First-principles data

PBEsol, Reuss's bound at 300 K run on CaMg9O10 (Pmmm) finished: Reuss lower bound on the bulk modulus at room temperature from GGA-PBEsol = 142 GPa
PBEsol, Reuss's bound at 300 K run on La2CdAl3 (R-3m) finished: Reuss lower bound on the bulk modulus at room temperature from GGA-PBEsol = 65.1 GPa
PBEsol, Reuss's bound at 300 K run on KAcPoTe (P-6m2) finished: Reuss lower bound on the bulk modulus at room temperature from GGA-PBEsol = 21 GPa
PBEsol, Reuss's bound at 300 K run on MgB2O4 (Ama2) finished: Reuss lower bound on the bulk modulus at room temperature from GGA-PBEsol = 165 GPa
PBEsol, Reuss's bound at 300 K run on Y2ScC4S (Imm2) finished: Reuss lower bound on the bulk modulus at room temperature from GGA-PBEsol = 114 GPa
PBEsol, Reuss's bound at 300 K run on BeCN2 (I-4m2) finished: Reuss lower bound on the bulk modulus at room temperature from GGA-PBEsol = 103 GPa
PBEsol, Reuss's bound at 300 K run on LiSr2Mg2N3 (P63/mmc) finished: Reuss lower bound on the bulk modulus at room temperature from GGA-PBEsol = 83 GPa
PBEsol, Reuss's bound at 300 K run on clinocervantite (SbO2) finished: Reuss lower bound on the bulk modulus at room temperature from GGA-PBEsol = 75 GPa; vs experiment: bulk modulus 105 GPa (powder, 296 K, synchrotron XRD in a diamond anvil cell)
PBEsol, Reuss's bound at 300 K run on MgB2C2 (Pnnm) finished: Reuss lower bound on the bulk modulus at room temperature from GGA-PBEsol = 112 GPa
PBEsol, Reuss's bound at 300 K run on calcite-type LuBO3 finished: Reuss lower bound on the bulk modulus at room temperature from GGA-PBEsol = 146 GPa
PBEsol, Reuss's bound at 300 K run on KLaF4 (P4/mmm) finished: Reuss lower bound on the bulk modulus at room temperature from GGA-PBEsol = 49 GPa
PBEsol, Reuss's bound at 300 K run on MgPtO3 (R-3) finished: Reuss lower bound on the bulk modulus at room temperature from GGA-PBEsol = 159 GPa
PBEsol, Reuss's bound at 300 K run on Cs2NaIrF6 (Fm-3m) finished: Reuss lower bound on the bulk modulus at room temperature from GGA-PBEsol = 34.8 GPa
PBEsol, Reuss's bound at 300 K run on ordered CuBSe0.5S1.5 (C2) finished: Reuss lower bound on the bulk modulus at room temperature from GGA-PBEsol = 116 GPa
PBEsol, Reuss's bound at 300 K run on Ba3Be2Si2O9 (C2) finished: Reuss lower bound on the bulk modulus at room temperature from GGA-PBEsol = 71 GPa
PBEsol, Reuss's bound at 300 K run on matlockite-type BaIF (P4/nmm) finished: Reuss lower bound on the bulk modulus at room temperature from GGA-PBEsol = 24.4 GPa; vs experiment: bulk modulus 36 GPa (powder, high-pressure X-ray diffraction)
PBEsol, Reuss's bound at 300 K run on LaPO4 (P6222) finished: Reuss lower bound on the bulk modulus at room temperature from GGA-PBEsol = 93 GPa; vs experiment: LaPO4 (monazite, P21/c): bulk modulus 99 GPa
PBEsol, Reuss's bound at 300 K run on LaWO3N (Ima2) finished: Reuss lower bound on the bulk modulus at room temperature from GGA-PBEsol = 106 GPa
PBEsol, Reuss's bound at 300 K run on Sc3Cu4Si4 (Immm) finished: Reuss lower bound on the bulk modulus at room temperature from GGA-PBEsol = 125.6 GPa
PBEsol, Reuss's bound at 300 K run on CsTlO2 (R-3m) finished: Reuss lower bound on the bulk modulus at room temperature from GGA-PBEsol = 72.2 GPa
PBEsol, Reuss's bound at 300 K run on RbNa2HoBr6 (C2) finished: Reuss lower bound on the bulk modulus at room temperature from GGA-PBEsol = 7.9 GPa
PBEsol, Reuss's bound at 300 K run on K2O2 (Cmce) finished: Reuss lower bound on the bulk modulus at room temperature from GGA-PBEsol = 31 GPa
PBEsol, Reuss's bound at 300 K run on Ta3Os (Pm-3n) finished: Reuss lower bound on the bulk modulus at room temperature from GGA-PBEsol = 260 GPa
PBEsol, Reuss's bound at 300 K run on Li2Si2O5 (P2/c) finished: Reuss lower bound on the bulk modulus at room temperature from GGA-PBEsol = 66 GPa
PBEsol, Reuss's bound at 300 K run on Cs2Nb3Tc3S6 (Pm) finished: Reuss lower bound on the bulk modulus at room temperature from GGA-PBEsol = 21 GPa
PBEsol, Reuss's bound at 300 K run on Yb2NiCu (Amm2) finished: Reuss lower bound on the bulk modulus at room temperature from GGA-PBEsol = 57 GPa
PBEsol, Reuss's bound at 300 K run on LiGaO2 (I-42d) finished: Reuss lower bound on the bulk modulus at room temperature from GGA-PBEsol = 85.8 GPa
PBEsol, Reuss's bound at 300 K run on Th3NbInSn4 (Cmcm) finished: Reuss lower bound on the bulk modulus at room temperature from GGA-PBEsol = 89 GPa
PBEsol, Reuss's bound at 300 K run on Be2TcN3 (P63/mmc) finished: Reuss lower bound on the bulk modulus at room temperature from GGA-PBEsol = 257.7 GPa
PBEsol, Reuss's bound at 300 K run on Ca3WO6 (R-3) finished: Reuss lower bound on the bulk modulus at room temperature from GGA-PBEsol = 110 GPa
PBEsol, Reuss's bound at 300 K run on V2CrBC2 (Cmcm) finished: Reuss lower bound on the bulk modulus at room temperature from GGA-PBEsol = 306 GPa
PBEsol, Reuss's bound at 300 K run on CsPaSe3 (Pm-3m) finished: Reuss lower bound on the bulk modulus at room temperature from GGA-PBEsol = 56 GPa